Computed values

orthorhombic Y2MnC4 (space group Ibam, No. 72) was studied in GGA-PBE, where its cell parameter a equals 7.561 Å, its cell length b equals 9.598 Å and its c-axis lattice parameter equals 5.046 Å.
A two-dimensional structure of ordered Hf0.5Zr0.5Se2 (+2.4% uniaxial strain in its plane, at right angles to a shortest lattice vector) was studied in GGA-PBEsol, where its cell parameter a equals 3.714 Å, its cell length b equals 6.598 Å, its average nearest-neighbour interatomic distance equals 2.668 Å, its geometric thickness (center to center of the outermost atoms) equals 3.121 Å, its d_min(Hf–first shell) equals 2.661 Å and its first-shell Hf bond distance (max.) equals 2.674 Å.
Within rev-vdW-DF2, hexagonal ordered W0.5Mo0.5Te2 (space group P-6m2, No. 187) (+4.5% biaxial strain in the (0001) plane) is found to have a cell parameter a of 3.694 Å, a c-axis lattice parameter of 13.78 Å, a calculated density of 8.059 g/cc, an average nearest-neighbour interatomic distance of 2.766 Å, a d_min(W–first shell) of 2.768 Å and a first-shell W bond distance (max.) of 2.768 Å.
Within GGA-PBE, gamma-TiCu (at 3 GPa) is found to have a cell parameter a of 3.099 Å, a c-axis lattice parameter of 5.886 Å, a calculated density of 6.545 g/cc, an average nearest-neighbour interatomic distance of 2.587 Å, a d_min(Ti–first shell) of 2.626 Å and a first-shell Ti bond distance (max.) of 3.140 Å. Experimentally, TiCu (B11, P4/nmm) at ambient pressure has a = 3.12, c = 5.92 Å. Experimentally, TiCu (amorphous) at ambient pressure has a density of 6.25 g/cm³.
BaSb2O6 (space group P-31m) (-2.4% biaxial strain in the (11-20) plane) was studied in GGA-PBEsol, where its cell parameter a equals 5.266 Å, its c-axis lattice parameter equals 5.612 Å, its calculated density equals 5.754 g/cc, its average nearest-neighbour interatomic distance equals 2.070 Å, its d_min(Ba–first shell) equals 2.644 Å and its first-shell Ba bond distance (max.) equals 2.651 Å. Experimentally, unstrained BaSb2O6 (P-31m) has a = 5.304, c = 5.76 Å (lower of two quoted experimental values).
Na2In2GeS6 (space group Cc) (-1.6% uniaxial strain along [001]) was studied in GGA-PBEsol, where its cell parameter a equals 12.09 Å, its cell length b equals 7.938 Å, its c-axis lattice parameter equals 12.08 Å, its calculated density equals 3.269 g/cc, its average nearest-neighbour interatomic distance equals 2.402 Å and its d_min(Ge–first shell) equals 2.213 Å. Experimentally, Na2In2GeS6 (Cc) has a = 12.165, b = 7.821, c = 12.236 Å (single crystal, 293 K, single-crystal X-ray diffraction, on the paper's own axes). Experimentally, unstrained Na2In2GeS6 (monoclinic, Cc) has a density of 3.256 g/cm³ (from X-ray cell).
orthorhombic Fe2AlB2 (space group Cmmm, No. 65) (-1.6% biaxial strain in the (001) plane) was studied in GGA-PBE, where its cell parameter a equals 2.868 Å, its cell length b equals 10.85 Å, its c-axis lattice parameter equals 2.889 Å, its calculated density equals 5.923 g/cc, its average nearest-neighbour interatomic distance equals 1.991 Å and its d_min(Al–first shell) equals 2.231 Å. As measured, Fe2AlB2 (Cmmm) has a = 2.924, b = 11.033, c = 2.87 Å (polycrystal, on the paper's own axes).
AlBN2 (space group C2/m) was studied in rev-vdW-DF2, where its cell parameter a equals 13.28 Å, its cell length b equals 2.757 Å, its c-axis lattice parameter equals 5.013 Å, its calculated density equals 2.507 g/cc, its average nearest-neighbour interatomic distance equals 1.538 Å and its cell angle beta (conventional cell) equals 108.2 deg.
rhombohedral Au4Zn (space group R-3m, No. 166) (+1.2% biaxial strain in the (0001) plane) was studied in GGA-PBE, where its cell parameter a equals 2.964 Å, its c-axis lattice parameter equals 34.52 Å, its calculated density equals 16.18 g/cc, its average nearest-neighbour interatomic distance equals 2.814 Å, its d_min(Zn–first shell) equals 2.722 Å and its first-shell Zn bond distance (max.) equals 2.964 Å.
Within GGA-PBE, TmNi4Al8 (space group I4/mmm) is found to have a cell parameter a of 8.564 Å and a c-axis lattice parameter of 5.081 Å.
Within GGA-PBEsol, trigonal IrCo2 (space group P-3m1, No. 164) (+0.8% biaxial strain in the (0001) plane) is found to have a cell parameter a of 2.630 Å, a c-axis lattice parameter of 12.06 Å, a calculated density of 14.25 g/cc, an average nearest-neighbour interatomic distance of 2.464 Å, a d_min(Ir–first shell) of 2.557 Å and a first-shell Ir bond distance (max.) of 2.727 Å.
rhombohedral ordered ScIn0.5Ga0.5O3 (space group R3, No. 146) (-1.5% uniaxial strain along [11-20]) was studied in GGA-PBE, where its cell parameter a equals 5.335 Å, its c-axis lattice parameter equals 14.44 Å, its calculated density equals 5.240 g/cc, its average nearest-neighbour interatomic distance equals 2.030 Å, its d_min(In–first shell) equals 2.138 Å and its first-shell In bond distance (max.) equals 2.310 Å.
orthorhombic Li4TeSeO8 (space group Amm2, No. 38) (-1.5% biaxial strain in the (001) plane) was studied in GGA-PBEsol, where its cell parameter a equals 6.180 Å, its cell length b equals 5.752 Å, its c-axis lattice parameter equals 8.869 Å, its calculated density equals 3.817 g/cc, its average nearest-neighbour interatomic distance equals 1.812 Å and its d_min(Se–first shell) equals 1.662 Å.
Within GGA-PBEsol, CuPt-ordered In2AsSb (space group R3m) (+1.5% biaxial strain in the (10-10) plane) is found to have a cell parameter a of 4.438 Å, a c-axis lattice parameter of 22.21 Å, a calculated density of 5.533 g/cc, an average nearest-neighbour interatomic distance of 2.700 Å, a d_min(Sb–first shell) of 2.785 Å and a first-shell Sb bond distance (max.) of 2.852 Å.
Within GGA-PBEsol, Co3Au (space group Pm-3m) (+4.5% uniaxial strain along [111]) is found to have a cell parameter a of 3.682 Å, a calculated density of 12.46 g/cc, an average nearest-neighbour interatomic distance of 2.557 Å, a d_min(Co–first shell) of 2.557 Å, a first-shell Co bond distance (max.) of 2.650 Å and a mean transverse normal strain of -0.857 %.
Within rev-vdW-DF2, orthorhombic AgInClBr (space group Amm2, No. 38) is found to have a cell parameter a of 3.947 Å, a cell length b of 4.090 Å, a c-axis lattice parameter of 13.76 Å, a calculated density of 5.053 g/cc, an average nearest-neighbour interatomic distance of 2.786 Å and a d_min(Ag–first shell) of 2.616 Å.
rhombohedral CaLu2ZrCu4 (space group R-3m, No. 166) (+0.75% uniaxial strain along [0001]) was studied in GGA-PBE, where its cell parameter a equals 4.768 Å, its c-axis lattice parameter equals 24.07 Å, its calculated density equals 7.731 g/cc, its average nearest-neighbour interatomic distance equals 2.835 Å, its d_min(Zr–first shell) equals 2.784 Å and its first-shell Zr bond distance (max.) equals 2.876 Å.
Within r²SCAN+rVV10, monoclinic ordered Sn0.125Ge0.875Se (space group Cm, No. 8) (+2.4% biaxial strain in the (001) plane) is found to have a cell parameter a of 9.277 Å, a cell length b of 7.876 Å, a c-axis lattice parameter of 10.98 Å, a calculated density of 5.213 g/cc, an average nearest-neighbour interatomic distance of 2.564 Å and a d_min(Se–first shell) of 2.538 Å.
Within GGA-PBEsol, orthorhombic HfTaNbN3 (space group Imm2, No. 44) (at 4 GPa) is found to have a cell parameter a of 3.094 Å, a cell length b of 4.381 Å, a c-axis lattice parameter of 9.445 Å, a calculated density of 12.82 g/cc, an average nearest-neighbour interatomic distance of 2.175 Å and a d_min(Hf–first shell) of 2.161 Å.
Within r²SCAN, hexagonal CaCu5 (space group P6/mmm, No. 191) is found to have a cell parameter a of 5.070 Å, a c-axis lattice parameter of 3.991 Å, a calculated density of 6.688 g/cc, an average nearest-neighbour interatomic distance of 2.550 Å, a d_min(Ca–first shell) of 2.927 Å and a first-shell Ca bond distance (max.) of 3.226 Å. As measured, it has a = 5.09, c = 4.09 Å (CaCu5 type).
Within GGA-PBEsol, tetragonal HfZrTiGeO8 (space group I-4, No. 82) (-0.75% uniaxial strain along [001]) is found to have a cell parameter a of 4.915 Å, a c-axis lattice parameter of 10.35 Å, a calculated density of 6.883 g/cc, an average nearest-neighbour interatomic distance of 1.875 Å, a d_min(Ti–first shell) of 1.857 Å and a first-shell Ti bond distance (max.) of 1.857 Å.
Within r²SCAN, monoclinic TaVO5 (space group P21/m, No. 11) (-3% biaxial strain in the (010) plane) is found to have a cell parameter a of 3.799 Å, a cell length b of 3.808 Å, a c-axis lattice parameter of 12.03 Å, a calculated density of 5.953 g/cc, an average nearest-neighbour interatomic distance of 1.805 Å and a d_min(Ta–first shell) of 1.880 Å.
Within rVV10, hexagonal MoTe2 (+3.6% uniaxial strain along [1-100]) is found to have a cell parameter a of 3.689 Å, a c-axis lattice parameter of 14.11 Å, a calculated density of 7.172 g/cc, an average nearest-neighbour interatomic distance of 2.766 Å, a d_min(Mo–first shell) of 2.766 Å and a first-shell Mo bond distance (max.) of 2.795 Å. When unstrained MoTe2 (2H, P63/mmc) is measured, a = 3.517 Å. When unstrained MoTe2 (P63/mmc) is measured, the density is 7.7 g/cm³.
orthorhombic SrMnSnO4 (space group P212121, No. 19) was studied in PBE+U, where its cell parameter a equals 6.121 Å, its cell length b equals 6.631 Å and its c-axis lattice parameter equals 11.38 Å.